Simulation summary

[r²SCAN] Mg2Nb2O7 (space group No. 12), (110) surface plane, film thickness 5.2 Å: surface energy γ = 0.86 J/m^2
[HSE06] MgSc4C2S (space group No. 187), point defect V_{S}^{0}, 32-site supercell, all Δμ = 0 relative to the elemental phases (remark: doubtful: it includes the strain energy of another functional's geometry): ΔE_f = 4.45 eV
[MS1] Sn3Br2I4 (space group No. 164), point defect Li_{i}^{0}, calculated in a cell of 36 atoms: calculated largest energy gap near the Fermi level = 1.919 eV, calculated ε(lowest unoccupied) − ε(highest occupied) = 0.000 eV
[r²SCAN] CaGa2Sn (space group Pnma), (001) surface, 11.3 Å film: surface energy γ = 0.55 J/m^2
[SG4] ordered PtTe0.875Se0.125 (space group No. 160): calculated band gap = 0.00 eV
[MACE-MPA-0 (machine-learned potential)] Al4GaB5P8As2 (space group Cm): volume = 16.4 Å³/atom
[r²SCAN] wolframite-type magnesium molybdate, point defect Te_{Mo}, dopant: Te, 25%: calculated largest energy gap near the Fermi level = 2.908 eV, calculated ε(lowest unoccupied) − ε(highest occupied) = 2.908 eV [experiment: MgMoO4 (C2/m): optical gap 4.97 eV (the energy at which the edge's Urbach tails converge, from 100 to 500 K, by optical absorption, on a single crystal)]
[r²SCAN+SOC] Sr3Mg2Zn7 (space group No. 12), (100) surface plane, film thickness 9.3 Å: work function = 3.03 eV